First-principles data

r²SCAN run on orthorhombic TbB3O6 in Pca21 finished: r²SCAN fraction of the positive part of CTE(300 K) compensated by modes with γi < 0 = 0.00 %, direction-averaged CLTE at room temperature (full QHA with r2SCAN) = 5.8 ×10⁻⁶ K⁻¹, highest linear thermal expansivity over all directions at room temperature from r2SCAN = 7.6 ×10⁻⁶ K⁻¹, lowest principal thermal expansivity at room temperature from r²SCAN = 4.3 ×10⁻⁶ K⁻¹, thermal expansion coefficient along the axis of lowest expansion at room temperature calculated with r2SCAN = 4.3 ×10⁻⁶ K⁻¹
r²SCAN run on calcite-type AlBO3 finished: r²SCAN fraction of the positive part of CTE(300 K) compensated by modes with γi < 0 = 0.00 %, direction-averaged CLTE at room temperature (full QHA with r2SCAN) = 5.4 ×10⁻⁶ K⁻¹
r²SCAN run on cubic Pd3YSe4 in Pm-3n finished: r²SCAN fraction of the positive part of CTE(300 K) compensated by modes with γi < 0 = 15 %, direction-averaged CLTE at room temperature (full QHA with r2SCAN) = 8.8 ×10⁻⁶ K⁻¹, estimated high-temperature thermal pressure coefficient (r2SCAN) = 2.43 MPa/K
r²SCAN run on CoSc(BO3)2 in R-3 finished: r²SCAN fraction of the positive part of CTE(300 K) compensated by modes with γi < 0 = 0.00 %, direction-averaged CLTE at room temperature (full QHA with r2SCAN) = 4.8 ×10⁻⁶ K⁻¹
r²SCAN run on orthorhombic PtCaO3 in Cmcm finished: r²SCAN fraction of the positive part of CTE(300 K) compensated by modes with γi < 0 = 0.00 %, direction-averaged CLTE at room temperature (full QHA with r2SCAN) = 7.6 ×10⁻⁶ K⁻¹
r²SCAN run on rhombohedral HfMgO3 in R3c finished: r²SCAN fraction of the positive part of CTE(300 K) compensated by modes with γi < 0 = 0.00 %, direction-averaged CLTE at room temperature (full QHA with r2SCAN) = 7.5 ×10⁻⁶ K⁻¹
r²SCAN run on cubic IrNaCs2F6 in Fm-3m finished: r²SCAN fraction of the positive part of CTE(300 K) compensated by modes with γi < 0 = 0.00 %, (∂P/∂T)_V (high-T limit, r2SCAN) = 3.83 MPa/K
r²SCAN run on rhombohedral GaBeBO4 in R-3 finished: r²SCAN fraction of the positive part of CTE(300 K) compensated by modes with γi < 0 = 15 %, direction-averaged CLTE at room temperature (full QHA with r2SCAN) = 3.0 ×10⁻⁶ K⁻¹
r²SCAN run on rock salt ZnO in Fm-3m finished: r²SCAN fraction of the positive part of CTE(300 K) compensated by modes with γi < 0 = 0.00 %, direction-averaged CLTE at room temperature (full QHA with r2SCAN) = 15.1 ×10⁻⁶ K⁻¹ [expt.: ZnO (Fm-3m): linear thermal expansion coefficient = 15.9 10⁻⁶/K (nanostructure, 298 K, X-ray powder diffraction)]
r²SCAN run on orthorhombic Al12Ta5Ti3Hf8 in Cmm2 finished: r²SCAN fraction of the positive part of CTE(300 K) compensated by modes with γi < 0 = 0.00 %, direction-averaged CLTE at room temperature (full QHA with r2SCAN) = 7.6 ×10⁻⁶ K⁻¹
r²SCAN run on rhombohedral alite (Ca3SiO5) finished: r²SCAN fraction of the positive part of CTE(300 K) compensated by modes with γi < 0 = 4 %, direction-averaged CLTE at room temperature (full QHA with r2SCAN) = 9.7 ×10⁻⁶ K⁻¹
r²SCAN run on calcium ferrite-type Al2CaO4 in Pnma finished: r²SCAN fraction of the positive part of CTE(300 K) compensated by modes with γi < 0 = 0.00 %, direction-averaged CLTE at room temperature (full QHA with r2SCAN) = 8.4 ×10⁻⁶ K⁻¹ [expt.: Al2CaO4 (P21/c): linear thermal expansion coefficient = 6.8 10⁻⁶/K (273 to 1473 K)]
r²SCAN run on monoclinic Mo2HfO8 in C2/c finished: r²SCAN fraction of the positive part of CTE(300 K) compensated by modes with γi < 0 = 5 %, direction-averaged CLTE at room temperature (full QHA with r2SCAN) = 6.8 ×10⁻⁶ K⁻¹ [expt.: Mo2HfO8 (trigonal (α), P-31c): linear thermal expansion coefficient = -6.42 10⁻⁶/K (powder, along a, 298 to 973 K, X-ray diffraction)]
r²SCAN run on ZrSn2O6 in Cmmm finished: r²SCAN fraction of the positive part of CTE(300 K) compensated by modes with γi < 0 = 20 %, r2SCAN-calculated κph/CLTE at room temperature = 8.68 MW/m
r²SCAN run on orthorhombic Zn2Ni in Cmmm finished: r²SCAN fraction of the positive part of CTE(300 K) compensated by modes with γi < 0 = 0.00 %, direction-averaged CLTE at room temperature (full QHA with r2SCAN) = 18.2 ×10⁻⁶ K⁻¹
r²SCAN run on tetragonal Al8Si15As9 in P-4m2 finished: r²SCAN fraction of the positive part of CTE(300 K) compensated by modes with γi < 0 = 31 %, direction-averaged CLTE at room temperature (full QHA with r2SCAN) = 3.6 ×10⁻⁶ K⁻¹
r²SCAN run on monoclinic MnGeO4 in P2/c finished: r²SCAN fraction of the positive part of CTE(300 K) compensated by modes with γi < 0 = 0.00 %, direction-averaged CLTE at room temperature (full QHA with r2SCAN) = 5.6 ×10⁻⁶ K⁻¹
r²SCAN run on orthorhombic GaGd3O6 in Cmc21 finished: r²SCAN fraction of the positive part of CTE(300 K) compensated by modes with γi < 0 = 0.00 %, direction-averaged CLTE at room temperature (full QHA with r2SCAN) = 8.9 ×10⁻⁶ K⁻¹ [expt.: linear thermal expansion coefficient = 9.76 10⁻⁶/K (polycrystal, 298 to 1273 K, high-temperature X-ray diffraction)]
r²SCAN run on MgNiAl2 in Cmcm finished: r²SCAN fraction of the positive part of CTE(300 K) compensated by modes with γi < 0 = 0.00 %, direction-averaged CLTE at room temperature (full QHA with r2SCAN) = 14.2 ×10⁻⁶ K⁻¹
r²SCAN run on trigonal B21O24N5 in P312 finished: r²SCAN fraction of the positive part of CTE(300 K) compensated by modes with γi < 0 = 317 %, direction-averaged CLTE at room temperature (full QHA with r2SCAN) = -5.1 ×10⁻⁶ K⁻¹
r²SCAN run on rhombohedral Al2BeO4 in R-3 finished: r²SCAN fraction of the positive part of CTE(300 K) compensated by modes with γi < 0 = 30 %, direction-averaged CLTE at room temperature (full QHA with r2SCAN) = 1.9 ×10⁻⁶ K⁻¹ [expt.: Al2BeO4 (Pnma): linear thermal expansion coefficient = 6.5 10⁻⁶/K (single crystal)]
r²SCAN run on tetragonal Al2NiMn in I4/mmm finished: r²SCAN fraction of the positive part of CTE(300 K) compensated by modes with γi < 0 = 0.00 %, direction-averaged CLTE at room temperature (full QHA with r2SCAN) = 17.5 ×10⁻⁶ K⁻¹
r²SCAN run on tetragonal CoFeB2 in I-4m2 finished: r²SCAN fraction of the positive part of CTE(300 K) compensated by modes with γi < 0 = 0.00 %, direction-averaged CLTE at room temperature (full QHA with r2SCAN) = 7.7 ×10⁻⁶ K⁻¹
r²SCAN run on scheelite-type YAsO4 in I41/a finished: r²SCAN fraction of the positive part of CTE(300 K) compensated by modes with γi < 0 = 0.00 %, direction-averaged CLTE at room temperature (full QHA with r2SCAN) = 7.0 ×10⁻⁶ K⁻¹
r²SCAN run on Mn5Ga2Al in I4/mmm finished: r²SCAN fraction of the positive part of CTE(300 K) compensated by modes with γi < 0 = 0.00 %, direction-averaged CLTE at room temperature (full QHA with r2SCAN) = 20.8 ×10⁻⁶ K⁻¹
r²SCAN run on hexagonal Ir6CaSi4 in P-6m2 finished: r²SCAN fraction of the positive part of CTE(300 K) compensated by modes with γi < 0 = 0.00 %, direction-averaged CLTE at room temperature (full QHA with r2SCAN) = 7.2 ×10⁻⁶ K⁻¹
r²SCAN run on YMgO in Cmce finished: r²SCAN fraction of the positive part of CTE(300 K) compensated by modes with γi < 0 = 0.00 %
r2SCAN+rVV10 run on cubic BiK3 in Fm-3m finished: r²SCAN fraction of the positive part of CTE(300 K) compensated by modes with γi < 0 = 0.00 %, adiabatic temperature rise per unit pressure at room temperature from dispersion-corrected r2SCAN = 38.8 K/GPa
r²SCAN run on HfZrCu2 in P1 finished: r²SCAN fraction of the positive part of CTE(300 K) compensated by modes with γi < 0 = 0.00 %, direction-averaged CLTE at room temperature (full QHA with r2SCAN) = 11.2 ×10⁻⁶ K⁻¹, thermally induced film stress on silicon per unit temperature difference (from the r2SCAN expansion coefficient) = 1.44 MPa/K
r²SCAN run on spinel Ga2MgO4 finished: r²SCAN fraction of the positive part of CTE(300 K) compensated by modes with γi < 0 = 0.00 %, direction-averaged CLTE at room temperature (full QHA with r2SCAN) = 6.8 ×10⁻⁶ K⁻¹ [expt.: linear thermal expansion coefficient = 6 10⁻⁶/K (spinel, single crystal, 298 K, dilatometry)]
r2SCAN+rVV10 run on cubic BiNa2Rb in Fm-3m finished: r²SCAN fraction of the positive part of CTE(300 K) compensated by modes with γi < 0 = 0.00 %, adiabatic temperature rise per unit pressure at room temperature from dispersion-corrected r2SCAN = 25.7 K/GPa
r²SCAN run on spinel Mg2GeO4 finished: r²SCAN fraction of the positive part of CTE(300 K) compensated by modes with γi < 0 = 0.00 %, direction-averaged CLTE at room temperature (full QHA with r2SCAN) = 6.9 ×10⁻⁶ K⁻¹